DFT results

| Crystal | Symmetry | Case | experimental value | Theory | Volume [Å³/atom] |
|---|---|---|---|---|---|
| orthorhombic Ga₅As₄Sb | #44 | (010) plane strained biaxially by +1% | - | DFT-PBEsol | 24.1 |
| tetragonal Fe | #139 | +0.8% axial strain in the [100] direction | unstrained Fe (Im-3m): volume 11.77 Å³/atom (300 K, diffraction) | DFT (LDA) | 10.0 |
| D022 NbAl₃ | #139 | - | - | PW91 | 16.1 |
| trigonal InGaP₂ | #156 | (0001) plane strained biaxially by +1.6% | - | DFT-PBE | 24.2 |
| wurtzite GaAs | #186 | - | GaAs (F-43m): volume 22.59 Å³/atom (diffraction) | PET-OMat-S (machine-learned potential) | 23.8 |
| monoclinic W₄S₅Se₃ | #8 | Cm site ordering, fraction of unlike pairs = 45% | - | PBE+D3(BJ) | 18.3 |
| Zn2SeTe | P-4m2 | - | - | PET-OMAD-S (machine-learned potential) | 25.1 |
| orthorhombic Ag₂Se | #63 | relaxed from Cmcm | Ag2Se (P212121): volume 19.80 Å³/atom (diffraction) | DFT-PBEsol | 21.6 |
| tetragonal YBiV₂O₈ | #82 | - | - | MACE-MPA-0 (machine-learned potential) | 12.8 |
| Mg4OsN4 | P-43m | - | - | DFT-PBEsol | 12.4 |
| Li2TaSbO6 | R-3 | - | - | DFT-PBEsol | 10.5 |
| SrAg4Bi2 | R-3m | - | - | SevenNet-l3i5 (machine-learned potential) | 25.2 |